Compound, Space group, System, observed, Theory, Remark, Result
β-Si3N4, -, -, "formation enthalpy = -828 kJ/mol (powder, 298.15 K, fluorine combustion calorimetry)", PET-OMat-S+D3(BJ) (machine-learned potential), -, formation energy -1.28 eV per atom
Ag5PS4Cl2, Amm2, +2% uniaxial strain along [001], -, PBE+D3, -, theoretical smallest direct gap 1.652 eV
orthorhombic La2Ti2O7, Cmc2_1, -, "La2Ti2O7 (monoclinic perovskite, P21): band gap = 3.8 eV", DFT-LDA, -, theoretical band gap 2.82 eV
AuCdSi8, Cmmm, -, -, PET-OMat-S (machine-learned potential), doubtful: it relaxed to a cell whose proportions differ from the given one's by over 8%; without LO-TO splitting, highest zone-center phonon 420 cm⁻¹
TiMn2, P6_3/mmc, -2.25% biaxial strain in the (0001) plane, "unstrained TiMn2 (MgZn2 type (C14), P63/mmc): a = 4.81, c = 7.88 Å", r2SCAN meta-GGA, -, lattice constant a 4.593 Å; lattice constant c 7.950 Å; density 7.213 g/cm³; mean distance to the nearest neighbour 2.418 Å; shortest distance from Ti to its first shell of neighbours 2.700 Å; longest distance from Ti to its first shell of neighbours 2.964 Å
PtTa4C4Sn, P3m1, at 1.5 GPa, -, LAK, -, density of states within about 0.2 eV of the Fermi level 0.553 states/eV per atom
BaCaHf2O6, Imm2, -, -, DFT (PBEsol), -, theoretical smallest direct gap 4.058 eV
Hg-1223 (HgBa2Ca2Cu3O8), -, -1.5% biaxial strain in the (100) plane, "unstrained HgBa2Ca2Cu3O8 (HBCCO-1223, P4/mmm): a = 3.85, c = 15.816 Å (298 K, partly Tl-substituted, excess oxygen, neutron diffraction)", DFT (PBEsol), -, lattice constant c 15.72 Å; density 6.291 g/cm³; mean distance to the nearest neighbour 2.085 Å; shortest distance from Ba to its first shell of neighbours 2.690 Å; longest distance from Ba to its first shell of neighbours 2.848 Å; strain normal to the (100) plane 0.983 %
KLaBiTaO6, P4mm, -, -, r²SCAN+rVV10, doubtful: it includes the strain energy of another functional's geometry, formation energy -2.71 eV per atom
Pd2Se3S, P21, -0.75% biaxial strain in the (001) plane, -, rev-vdW-DF2, -, "mean in-plane stress, positive in tension -0.907 GPa"
Cu2WS4, -, "two-dimensional (2D) nanosheet, +4% biaxial strain in its plane", -, DFT (PBEsol), -, electron affinity 4.28 eV
In2AlP3, I-4m2, -, -, GFN1-xTB (tight binding), without LO-TO splitting, highest zone-center phonon 365 cm⁻¹